Calculated properties

r²SCANh gives senarmontite (Sb2O3) a cell volume per atom of 18.1 Å³/atom. Measurements on Sb2O3 (Fd-3m) find a volume of 17.10 Å³/atom (diffraction). B3LYP predicts that NaInTe2 (I4/mcm, tetragonal) has a theoretical VBM–CBM gap of 1.78 eV.